ordered Ba₀.₅Sr₀.₅TiO₃ in #225 by PET-OMat-S+D3(BJ) (machine-learned potential) => average volume per atom 12.5 Å³/atom
BiLiO₆Ti₂ in #25, -1.2% uniaxial strain along [100] by PBE => average volume per atom 13.8 Å³/atom
Ti3Co3Ge2Si in P-6, +2% biaxial strain in the (0001) plane by PBEsol => average volume per atom 13.3 Å³/atom
clausthalite (lead selenide), started as R3m by rVV10 => average volume per atom 30.4 Å³/atom; vs measured: volume = 28.45 Å³/atom (120 K, diffraction)
ordered Sn₀.₅Si₀.₅O₂ in #31 by PBE => average volume per atom 10.2 Å³/atom
2H-SiC in P63mc, -1% uniaxial strain along [0001] by WC => average volume per atom 10.3 Å³/atom; vs measured: unstrained SiC (P63mc): volume = 10.34 Å³/atom (diffraction)
Co₂Cu in #123 by SevenNet-l3i5 (machine-learned potential) => average volume per atom 14.0 Å³/atom
CuGeO₂ in #36 by PBE => average volume per atom 12.3 Å³/atom
wurtzite cadmium sulphide in #186, +0.75% biaxial strain in the (0001) plane by SevenNet-0 (machine-learned potential) => average volume per atom 26.5 Å³/atom; vs measured: unstrained CdS (P63mc): volume = 25.12 Å³/atom (diffraction)
ordered WSe₁.₇₅Te₀.₂₅ in #156, +1% biaxial strain in the (0001) plane by GFN1-xTB (tight binding) => average volume per atom 19.2 Å³/atom
B₆DyFe₆Ni₆ in #12 by PBE => average volume per atom 10.1 Å³/atom
CaCuF₃ in #10 by PBE => average volume per atom 18.1 Å³/atom
ordered ZnSn₀.₅Ge₀.₅O₃ in #146 by PET-MAD-S 1.6 (machine-learned potential) => average volume per atom 10.6 Å³/atom
O₅SbTa in #107 by PBE => average volume per atom 19.1 Å³/atom
lead tin fluoride in #166 by PBE => average volume per atom 17.8 Å³/atom
vanadium diboride in #194, at 8 GPa by PET-OMat-S (machine-learned potential) => average volume per atom 8.1 Å³/atom; vs measured: VB2 (P6/mmm) at ambient pressure: volume = 7.93 Å³/atom (295 K, diffraction)
ordered GeSe₀.₅Te₀.₅ in #8, +2% biaxial strain in the (010) plane by LDA => average volume per atom 23.9 Å³/atom
CoMnO3 in R-3, -1.6% biaxial strain in the (0001) plane by PBEsol (remark: not the ground state) => average volume per atom 9.2 Å³/atom
ordered W₀.₅Mo₀.₅S₁.₅Se₀.₅ in #156, +1.5% biaxial strain in the (0001) plane by GFN1-xTB (tight binding) => average volume per atom 18.2 Å³/atom
Ag₇Li in #225 by LDA => average volume per atom 15.7 Å³/atom
ruthenium(IV) oxide in #136 by PBE => average volume per atom 10.7 Å³/atom; vs measured: volume = 10.45 Å³/atom (diffraction)
Hf2ZrTiO8 in Pmm2 by MACE-MPA-0 (machine-learned potential) => average volume per atom 11.2 Å³/atom
ordered Sc₂S₀.₅Se₀.₅Te₂ in #12 by PBE+D3(BJ) => average volume per atom 25.1 Å³/atom
Mo₃NbS₇Se in #156, +0.5% biaxial strain in the (0001) plane by GFN1-xTB (tight binding) (remark: doubtful: it relaxed to a cell whose proportions differ from the given one's by over 8%) => average volume per atom 17.7 Å³/atom
CrMo₂N₃ in #167 by MACE-MPA-0 (machine-learned potential) => average volume per atom 9.4 Å³/atom
ordered Ge₀.₅Sn₀.₅S₁.₅Se₀.₅ in #156 by r²SCAN+D3(BJ) => average volume per atom 22.1 Å³/atom
diamond-cubic Ge in Fd-3m by r²SCAN => average volume per atom 22.9 Å³/atom; vs measured: volume = 22.64 Å³/atom (298 K, diffraction)
BiO₆Sr₂Ta in #123 by SevenNet-l3i5 (machine-learned potential) => average volume per atom 15.6 Å³/atom
Cl₈SbTa in #65, at 1.5 GPa by PET-OMat-S+D3(BJ) (machine-learned potential) => average volume per atom 25.1 Å³/atom
Cu₃Ni₃Sn₂ in #25, -1.2% biaxial strain in the (001) plane by LDA => average volume per atom 12.5 Å³/atom
willemite-II silicon nitride by rev-vdW-DF2 => average volume per atom 9.7 Å³/atom; vs measured: Si3N4 (P63/m): volume = 10.39 Å³/atom (150 K, diffraction)
Co₄MoTi in #51 by PET-OMat-S (machine-learned potential) => average volume per atom 12.1 Å³/atom